Computed values

LiMn₄O₈ (Cm) was studied in r2SCAN+U+rVV10, where its calculated direct gap Eg^dir equals 1.05 eV.
Within HSE06, Pb2MgO2Cl2 (I4/mmm) is found to have a calculated direct gap Eg^dir of 3.60 eV, a theoretical density of 6.73 g cm⁻³ and an energy relative to competing phases of 110 meV/atom.
BaAcTeF3 (P4/nmm) was studied in HSE06, where its calculated direct gap Eg^dir equals 1.90 eV.
NeFeF₃ (Pm3̄m) was studied in r2SCAN+U, where its calculated direct gap Eg^dir equals 4.26 eV.
rubidium molybdate (Rb₂MoO₄) (Fddd) was studied in HSE06, where its calculated direct gap Eg^dir equals 6.15 eV.
bismuth orthosilicate (Bi₄Si₃O₁₂) (P4̄3m) was studied in PBE, where its calculated direct gap Eg^dir equals 3.20 eV. As measured, Bi4Si3O12 (I-43d) has an optical gap of 4.35 eV (single crystal, transmission cut-off wavelength).
CsKF₂ (Fd3̄m) was studied in HSE06, where its calculated direct gap Eg^dir equals 7.50 eV and its theoretical density equals 3.72 g cm⁻³.
Within PBE, Si6O11Cl2 (Fmm2) is found to have a calculated direct gap Eg^dir of 5.77 eV.
RbTl₃PbS₃ (P2₁/m) was studied in HSE06, where its calculated direct gap Eg^dir equals 1.55 eV.
Li2NiO2F (C2/m) was studied in r2SCAN+U, where its calculated direct gap Eg^dir equals 0.92 eV.
Zr₂ON₂ (Fddd) was studied in HSE06, where its calculated direct gap Eg^dir equals 2.39 eV.
Within HSE06, beta-SnSe (Cmcm) is found to have a calculated direct gap Eg^dir of 0.59 eV. In the lab, SnSe (orthorhombic (GeS-type, Pnma)) shows a smallest direct gap of 1.07 eV (single crystal, 20 K, photoreflectance).
Within r2SCAN, InCl (P4/nmm) is found to have a calculated direct gap Eg^dir of 2.18 eV.
Within HSE06, aluminum phosphide (AlP) (P4₂/mnm) is found to have a calculated direct gap Eg^dir of 2.58 eV, a theoretical density of 2.24 g cm⁻³ and an energy relative to competing phases of 70 meV/atom. Experimentally, AlP (zincblende, F-43m) has a smallest direct gap of 3.63 eV (at zone centre, extrapolated to 0 K) and a density of 2.401 g/cm³.
barium indium tantalate (Ba₂InTaO₆) (Fm3̄m) was studied in HSE06, where its calculated direct gap Eg^dir equals 5.97 eV, its theoretical density equals 7.77 g cm⁻³ and its energy relative to competing phases equals -65 meV/atom.
Cu3BeI5 (C222) was studied in HSE06, where its calculated direct gap Eg^dir equals 3.43 eV.